First-principles data

With r2SCAN, we obtain for tetragonal SmVO4 in No. 141 a highest principal lattice thermal conductivity (LTC) at 300 K from an r2SCAN phonon BTE calculation of 10.39 W/m-K. With r2SCAN+rVV10, we obtain for MgSnAs2 in No. 115 a modulus of rigidity (G) of 25 GPa and a Young's modulus of elasticity of 64 GPa. Calculations on Zr3Fe4Ge4 in Immm with r2SCAN yield a mass density of 7.58 g/cm3, a formation energy ΔEcp relative to the most competing phases of 36 meV per atom, an E_coh per atom of 5.14 eV atom⁻¹ and a DOS(EF) of 0.49 per eV per atom. Calculations on RbAs in P212121 with r2SCAN+rVV10 yield a mass density of 3.94 g/cm3, a formation energy ΔEcp relative to the most competing phases of -22 meV per atom and an E_coh per atom of 2.52 eV atom⁻¹. With HSE06, we obtain for chalcopyrite AgAlSe2 in No. 122 a calculated minimum direct band gap of 2.31 eV and a calculated Eg^SOC of 2.26 eV. In experiments on AgAlSe2 (I-42d), the band gap is 2.55 eV and the band gap is 2.5 eV. Calculations on ordered InAs0.5P0.5 in No. 115 with r2SCAN yield an average volume per atom of 27 A^3/atom. Calculations on Bi2Ta3S6 in No. 193 with r2SCAN+rVV10 yield a largest principal value of the plasma frequency tensor of 2.60 eV. Calculations on chalcopyrite AgAlS2 in I-42d with HSE06 yield a HSE06 minimum same-k energy spacing from the lowest conduction band to the next near the conduction band minimum (up to 5 eV) of 0.58 eV. With r2SCAN, we obtain for KTaB2O6 in No. 31 a mass density of 4.16 g/cm3, a formation energy ΔEcp relative to the most competing phases of 13 meV per atom and an E_coh per atom of 6.59 eV atom⁻¹. Calculations on SrGa2S4 in Cccm with derived from first-order quasi-harmonic phonons in HSE06 (with r2SCAN's k-mesh correction) yield a HSE06-calculated strength of the thermoelastic relaxation at 300 K of 13.80 parts per thousand. With r2SCAN, we obtain for the (001) surface plane of LaY3Sc4O12 in No. 6 a γ_surf of 1.4 J m-2. Calculations on ordered Mg0.5Cd0.5O in No. 166 with HSE06 yield a calculated minimum direct band gap of 3.44 eV, a calculated Eg^SOC of 2.95 eV, a mass density of 6.27 g/cm3 and a formation energy ΔEcp relative to the most competing phases of 60 meV per atom. With r2SCAN+U, with HSE06's ε∞, we obtain for TlGdW2O8 in No. 15 a low-frequency dielectric constant of 18. Calculations on Ti3CdC2 MAX phase with linear response in r2SCAN yield an electron-phonon coupling constant of 0.20. Calculations on low-temperature GeS2 in No. 43 (gap: HSE06, wavelength: 589, thickness: 500) with r2SCAN with independent particles and HSE06's gap, where absorption reaches 1 per μm (remark: by direct transitions alone, 0.09 eV above the indirect gap) yield an absorption onset (α = 1 μm⁻¹) of 3.65 eV. Calculations on In3S in R-3m with r2SCAN+rVV10 yield a net magnetization of 0.0 μ_B/atom. With r2SCAN+rVV10, we obtain for the (0001) surface plane of Sb2TeSe2 in No. 166 an ionization potential of 5.4 eV. Calculations on defect chalcopyrite HgAl2Te4 with Boltzmann equation in r2SCAN yield a proportion of κL due to wave-like phonon tunnelling at 300 K (Boltzmann equation, r2SCAN) of 2.00 %, a r2SCAN Boltzmann-transport lattice thermal conductivity anisotropy (highest/lowest direction) at 300 K of 1.03, a lattice thermal conductivity along the least conductive direction at 300 K (BTE, r2SCAN) of 1.81 W/m-K, a mean relative phonon linewidth at 300 K (BTE, r2SCAN) of 1.40 % and a mean phonon thermal conductivity at 300 K calculated with the r2SCAN functional of 1.85 W/m-K. Calculations on ScNi2Al in Fm-3m (wavelength: 633, thickness: 10) with PBEsol, for the best-conducting or the mean polarisation (remark: above a zero of ε1 at 1.79 eV that is too damped to count) yield a lowest plasmon resonance energy (max-conductivity or avg. polarization) of 15.03 eV. Calculations on the (110) surface plane of fluorite CdF2 in No. 225 with r2SCAN yield a γ_surf of 0.6 J m-2. Calculations on the (20-21) surface plane of BaPd4Ga6 in No. 187 with r2SCAN yield a γ_surf of 0.9 J m-2. With r2SCAN, we obtain for Cu2InBSe4 in No. 82 a highest principal lattice thermal conductivity (LTC) at 300 K from an r2SCAN phonon BTE calculation of 3.34 W/m-K. With LDA, we obtain for GaSn2Bi in I-42d a bulk modulus of 44 GPa. Calculations on Mn2GeO4 in No. 227 with r2SCAN+U yield a bulk modulus of 173 GPa. Experimentally, Mn2GeO4 (olivine, Pnma) has a bulk modulus of 123 GPa (powder, 300 K, high-pressure synchrotron x-ray diffraction). Calculations on Cu3In2GaTe6 in No. 5 with HSE06 yield a calculated minimum direct band gap of 1.14 eV, a mass density of 5.87 g/cm3 and a formation energy ΔEcp relative to the most competing phases of 3 meV per atom. With r2SCAN, we obtain for the (011) surface plane of Bi2InTaO7 in No. 74 (remark: perhaps lowered by a distortion) a γ_surf of 0.8 J m-2. Calculations on SmPdGe in No. 62 with r2SCAN yield a bulk modulus of 106 GPa. With r2SCAN+U, we obtain for GaGeSbO6 in No. 102 a heat of formation of -1.9 eV atom⁻¹. With r2SCAN+rVV10, we obtain for LiRhAl3 in No. 63 a second-highest principal plasma energy divided by the highest of 1, a solar absorptance of a flat surface of 41 %, a light transmittance τv of a layer of thickness 10 nm under daylight illumination of 29 %, a −ε1/ε2 at 633 nm of 0.03, a R at 633 nm of 50 % and a polarization contrast in reflectance at 633 nm of 11 points. Calculations on orthorhombic GeS in Pnma (temperature: 300) with r2SCAN+D3 yield a κL,c(300 K) from DFT (r2SCAN) + phonon BTE of 4.36 W/m-K. As measured, it has a thermal conductivity of 2 W/(m K) (single crystal, 298 K, approximate). Calculations on Li4Pd3 in No. 139 with vdW-DF-cx yield a mass density of 6.18 g/cm3, a formation energy ΔEcp relative to the most competing phases of 27 meV per atom and a DOS(EF) of 0.24 per eV per atom. With HSE06, we obtain for ordered Mg0.75Hg0.25Te in No. 215 a highest principal lattice thermal conductivity at 300 K from the Peierls–Boltzmann equation with the HSE06 hybrid functional of 3.01 W/m-K.